How well do first-principles methods describe α-SrBr2?

Cohesive energy
- calculated, r2SCAN+rVV10: 4.06 eV/atom
- calculated, r²SCAN: 3.91 eV/atom
- lab: 263.6 kcal/mol, or 3.81 eV per atom
- lab: 271.8 kcal/mol, or 3.929 eV per atom (298 K)
- lab: 3.83 eV per atom (heats of formation)
- lab: 264.7 kcal/mol, or 3.826 eV per atom

Formation energy
- calculated, r²SCAN: -2.423 eV/atom
- calculated, r2SCAN+rVV10: -2.424 eV/atom
- lab: -717.6 kJ/mol, or -2.479 eV/atom (formation enthalpy, 298 K)
- lab: -171.7 kcal/mol, or -2.482 eV/atom (formation enthalpy, 298 K)
- lab: -715.9 kJ/mol, or -2.473 eV/atom (formation enthalpy, 298 K)

Density
- calculated, r2SCAN+rVV10: 4.33 g/cm³
- calculated, r²SCAN: 4.2 g/cm³
- lab: 4.216 g/cm³ (tetragonal, 298 K)
- lab: 4.2 g/cm³ (297 K)

Volume
- calculated, r2SCAN+rVV10: 31.61 Å³/atom
- calculated, r²SCAN: 32.56 Å³/atom
- lab: 32.08 Å³/atom (diffraction)
- lab: 32.22 Å³/atom (diffraction)